With PBEsol, we obtain for tetragonal NbGaSr2O6 (space group #87) a cell volume per atom of 12.2 A^3/atom. With PBEsol, we obtain for tetragonal SnHgRb2Te4 (space group #121) a cell volume per atom of 44.6 A^3/atom. Calculations on tetragonal Sn4RhIr (space group #123) with r2SCAN yield a cell volume per atom of 21.4 A^3/atom. With PET-OMat-S+D3(BJ) (machine-learned potential), we obtain for ScBiO4 (space group P2/c) a cell volume per atom of 12.9 A^3/atom. With PBEsol, we obtain for B2 ScAl (space group Pm-3m) a cell volume per atom of 18.7 A^3/atom. Calculations on tetragonal Cu4Mg4AsP3 (space group #107) with r2SCAN yield a cell volume per atom of 15.3 A^3/atom. With PBEsol, we obtain for orthorhombic Au2Cs4PAs (space group #38) a cell volume per atom of 34.2 A^3/atom. Calculations on hexagonal Ir3Fe (space group #194) with PET-OMat-S (machine-learned potential) (remark: not the ground state) yield a cell volume per atom of 13.9 A^3/atom. Calculations on tetragonal AuNi2W (space group #123) with LDA yield a cell volume per atom of 13.0 A^3/atom. With LDA, we obtain for TiRuPt (space group P63/mmc) a cell volume per atom of 14.2 A^3/atom. With r2SCAN, we obtain for dolomite-type BaB2SnO6 (biaxially strained by -1% in the (0001) plane) a cell volume per atom of 12.9 A^3/atom. Calculations on tetragonal B3N2As (space group #119) with SCAN yield a cell volume per atom of 8.2 A^3/atom. Calculations on tetragonal CuAl3Co6W2 (space group #107) with r2SCAN yield a cell volume per atom of 11.7 A^3/atom. Calculations on A15 Cr3Ge (biaxially strained by -2% in the (001) plane) with PET-OMAD-S (machine-learned potential) yield a cell volume per atom of 11.3 A^3/atom. With SevenNet-0 (machine-learned potential), we obtain for orthorhombic RhV (space group #65) (biaxially strained by +1.5% in the (100) plane) a cell volume per atom of 13.9 A^3/atom. In experiments on unstrained RhV (P4/mmm), the volume is 13.58 Å³/atom (diffraction). With HISS+SOC, we obtain for monoclinic GaAl2InAs2Sb2 (space group #6) (biaxially strained by +0.75% in the (010) plane) a cell volume per atom of 27.1 A^3/atom.